With r2SCAN meta-GGA, we obtain for Zn5S2Se2Te (R3m) a length of lattice vector a of 3.992 Å, a unit-cell parameter c of 49.00 Å, a calculated density of 4.983 g/cm3 and a mean nearest-neighbour (NN) spacing of 2.403 Å.
Calculations on Mg2HfTiO6 (R3) with r2SCAN meta-GGA yield a length of lattice vector a of 5.165 Å, a unit-cell parameter c of 13.96 Å, a calculated density of 5.729 g/cm3, a mean nearest-neighbour (NN) spacing of 1.964 Å, a minimum distance from Hf to its nearest neighbors of 1.998 Å and a longest Hf–X distance (X = first-shell neighbor) of 2.193 Å.
Calculations on MgSm2Y (P4mm) with GGA-PBEsol yield a length of lattice vector a of 3.696 Å, a unit-cell parameter c of 8.980 Å, a calculated density of 5.602 g/cm3 and a mean nearest-neighbour (NN) spacing of 3.352 Å.
Calculations on V5Cr (P4/mmm) with r2SCAN meta-GGA yield a length of lattice vector a of 2.945 Å, a unit-cell parameter c of 8.923 Å, a calculated density of 6.583 g/cm3 and a mean nearest-neighbour (NN) spacing of 2.538 Å.
With r2SCAN meta-GGA, we obtain for Zr2Ru3PdSi3 (Amm2) a length of lattice vector a of 3.764 Å, a b of 10.88 Å, a unit-cell parameter c of 6.668 Å, a calculated density of 8.224 g/cm3 and a mean nearest-neighbour (NN) spacing of 2.520 Å.
Calculations on Al4SiGe3P4 (Cm) (+1% biaxial strain in the (001) plane) with r2SCAN meta-GGA yield a length of lattice vector a of 19.63 Å, a b of 3.941 Å, a unit-cell parameter c of 6.717 Å, a calculated density of 3.075 g/cm3, a mean nearest-neighbour (NN) spacing of 2.388 Å and a minimum distance from Al to its nearest neighbors of 2.382 Å.
Calculations on W2Ni (I4/mcm) with r2SCAN meta-GGA yield a length of lattice vector a of 5.965 Å, a unit-cell parameter c of 4.728 Å, a calculated density of 16.83 g/cm3, a mean nearest-neighbour (NN) spacing of 2.481 Å and an average distance from W to its 15 nearest neighbors of 2.886 Å.
With r2SCAN meta-GGA, we obtain for Y2CuZnAs2O2 (P-4m2) a length of lattice vector a of 3.864 Å, a unit-cell parameter c of 9.002 Å, a calculated density of 6.038 g/cm3 and a mean nearest-neighbour (NN) spacing of 2.364 Å.
With r2SCAN meta-GGA, we obtain for Al4TiO8 (C2/m) a length of lattice vector a of 11.72 Å, a b of 2.935 Å, a unit-cell parameter c of 9.248 Å, a calculated density of 3.565 g/cm3, a mean nearest-neighbour (NN) spacing of 1.806 Å and a conventional unit cell angle β of 123.8 °.
Calculations on Ta2Mo3C2N3 (P-6m2) with r2SCAN meta-GGA yield a length of lattice vector a of 2.929 Å, a unit-cell parameter c of 14.18 Å, a calculated density of 11.28 g/cm3 and a mean nearest-neighbour (NN) spacing of 2.188 Å.
Calculations on geikielite (MgTiO3) (R-3) (-1.5% uniaxial strain along [0001]) with r2SCAN meta-GGA yield a length of lattice vector a of 5.069 Å, a unit-cell parameter c of 13.66 Å, a calculated density of 3.939 g/cm3, a mean nearest-neighbour (NN) spacing of 1.905 Å, a minimum distance from Mg to its nearest neighbors of 2.037 Å and a longest Mg–X distance (X = first-shell neighbor) of 2.139 Å. Experimentally, unstrained MgTiO3 (R-3) has a density of 3.85 g/cm³. Experimentally, unstrained MgTiO3 (ilmenite, R-3) has a = 5.054, c = 13.898 Å (ceramic, hexagonal setting, X-ray diffraction).
With r2SCAN meta-GGA, we obtain for CaBi2ZrO6 (R-3) a length of lattice vector a of 6.056 Å, a unit-cell parameter c of 14.46 Å, a calculated density of 6.996 g/cm3 and a mean nearest-neighbour (NN) spacing of 2.178 Å.
With HSE06 hybrid DFT, we obtain for CaZr2TeO8 (Cmmm) a length of lattice vector a of 6.743 Å, a b of 6.876 Å, a unit-cell parameter c of 6.586 Å, a calculated density of 5.200 g/cm3 and a mean nearest-neighbour (NN) spacing of 1.980 Å.
Calculations on InGa2P3 (I-4m2) with r2SCAN meta-GGA yield a length of lattice vector a of 3.950 Å, a unit-cell parameter c of 16.90 Å, a calculated density of 4.374 g/cm3, a mean nearest-neighbour (NN) spacing of 2.401 Å, a minimum distance from In to its nearest neighbors of 2.522 Å and a longest In–X distance (X = first-shell neighbor) of 2.522 Å.
With r2SCAN meta-GGA, we obtain for Al2CO (R-3m) a length of lattice vector a of 3.060 Å, a unit-cell parameter c of 29.22 Å, a calculated density of 3.447 g/cm3, a mean nearest-neighbour (NN) spacing of 1.948 Å and a shortest interatomic distance involving Al of 1.886 Å. When Al2CO (wurtzite, P63mc) is measured, the density is 3.09 g/cm³ (X-ray density).
With r2SCAN meta-GGA, we obtain for Na3PoF (Pm-3m) a length of lattice vector a of 4.747 Å, a calculated density of 4.611 g/cm3, a mean nearest-neighbour (NN) spacing of 2.570 Å and an average distance from Na to its 2 nearest neighbors of 2.373 Å.
With r2SCAN meta-GGA, we obtain for Hf6NiGe2 (P-62m) (+1% uniaxial strain along [0001]) a length of lattice vector a of 7.450 Å, a unit-cell parameter c of 3.554 Å, a calculated density of 12.39 g/cm3, a mean nearest-neighbour (NN) spacing of 2.734 Å, a minimum distance from Hf to its nearest neighbors of 2.571 Å and a longest Hf–X distance (X = first-shell neighbor) of 3.554 Å.
With HSE06 hybrid DFT, we obtain for BaAg2SiS2Te2 (C2) (+1.6% biaxial strain in the (001) plane) a length of lattice vector a of 10.06 Å, a b of 8.529 Å, a unit-cell parameter c of 7.110 Å, a calculated density of 5.062 g/cm3, a mean nearest-neighbour (NN) spacing of 2.500 Å and a minimum distance from Si to its nearest neighbors of 2.117 Å.
Calculations on Mg3V2O8 (Cmce) (+1.5% biaxial strain in the (100) plane) with r2SCAN meta-GGA yield a length of lattice vector a of 5.973 Å, a b of 11.61 Å, a unit-cell parameter c of 8.414 Å, a calculated density of 3.447 g/cm3, a mean nearest-neighbour (NN) spacing of 1.796 Å and a minimum distance from O to its nearest neighbors of 1.695 Å. As measured, Mg3V2O8 (Cmce) has a = 6.061, b = 11.44, c = 8.312 Å (powder XRD, on the paper's own axes). As measured, unstrained Mg3V2O8 (orthorhombic, Cmce) has a density of 3.473 g/cm³ (calculated crystallographic density).
Calculations on InAlPSb (Pmc2_1) with r2SCAN meta-GGA yield a length of lattice vector a of 4.193 Å, a b of 7.370 Å, a unit-cell parameter c of 7.028 Å, a calculated density of 4.504 g/cm3 and a mean nearest-neighbour (NN) spacing of 2.525 Å.
Calculations on RbCuO (I4/mmm) with r2SCAN meta-GGA yield a length of lattice vector a of 9.476 Å, a unit-cell parameter c of 5.822 Å, a calculated density of 4.193 g/cm3 and a mean nearest-neighbour (NN) spacing of 2.162 Å. When it is measured, a = 9.541, c = 5.812 Å (diffraction).
With r2SCAN meta-GGA, we obtain for FeSi-type MnSi a length of lattice vector a of 4.556 Å, a calculated density of 5.830 g/cm3, a mean nearest-neighbour (NN) spacing of 2.319 Å, a minimum distance from Si to its nearest neighbors of 2.319 Å and a longest Si–X distance (X = first-shell neighbor) of 2.816 Å. As measured, it has a = 4.557 Å (cubic) and a density of 5.9 g/cm³ (given as specific gravity).
Calculations on NbRh5 (Cmmm) (-2.4% biaxial strain in the (001) plane) with r2SCAN meta-GGA yield a length of lattice vector a of 3.757 Å, a b of 11.23 Å, a unit-cell parameter c of 3.952 Å, a calculated density of 12.10 g/cm3, a mean nearest-neighbour (NN) spacing of 2.630 Å and a minimum distance from Nb to its nearest neighbors of 2.623 Å.
Calculations on PdSe2 (P21/c) (+1% biaxial strain in the (001) plane) with rVV10 yield a length of lattice vector a of 4.275 Å, a b of 5.985 Å, a unit-cell parameter c of 6.058 Å, a calculated density of 6.380 g/cm3, a mean nearest-neighbour (NN) spacing of 2.487 Å and a minimum distance from Pd to its nearest neighbors of 2.522 Å. Measurements on unstrained PdSe2 (distorted pyrite-type orthorhombic, Pbca) find a density of 6.77 g/cm³.